Simulation summary

Crystal, Space group, Theory, Remark, Calculated band gap [eV], experimental value
In6AsP5, C222, G0W0 with spin-orbit coupling, -, 1.20, -
Co3NiBe2Si2, Pn-3m, r²SCAN, -, 0.00, -
Si3As2O9, I-43m, DD-r2SCANH with spin-orbit coupling, -, 7.32, -
Sr10PbBi4HfO24, P-1, HSE06, -, 2.49, -
Nb5Bi4, I4/m, r²SCAN, -, 0.00, -
YMg5Zn14O(OH)20F19, P1, HSE06, -, 5.02, -
Ag3VO4, C2/c, HSE06, -, 2.36, -
Mg4Ru3Pt9, Pm-3m, r²SCAN, -, 0.00, -
AgGeH2SI3, Cc, HSE06, -, 2.30, -
AlW(PO4)3, R-3, HSE06, -, 3.77, -
LiCa4GaAs2Te3, P2/m, HSE06, -, 0.96, -
PdS2, P-1, HSE06, -, 1.67, PdS2 (Pbca): band gap = 0.7 eV
MgV6Cu7, C2/m, HSE06, -, 0.00, -
Zr2GeO6, P321, HSE06, -, 5.00, -
Rb3AuO, Pnma, HSE06, -, 1.09, -
Tm7P3S6, P-31m, HSE06, 4f levels left out, 1.03, -
AgPHSF, P2_1/c, HSE06, -, 3.35, -
WMoSe2S2, P-6m2, HSE06, -, 0.88, "WMoSe2S2 (alloy, P63/mmc): optical gap = 1.74 eV (nanostructure, UV-Vis absorbance)"
K2Sr3O4, R-3m, HSE06, -, 2.91, -
CdSnN2, Pna2_1, HSE06, -, 0.84, -
Na3SrTaO5, P-1, HSE06, -, 5.70, -
LuPaO4, R-3m, HSE06, -, 4.83, -
Gd3As5O12, I-43m, HSE06, -, 4.47, -
LaLu(BO3)2, P2_1/m, HSE06, -, 6.00, -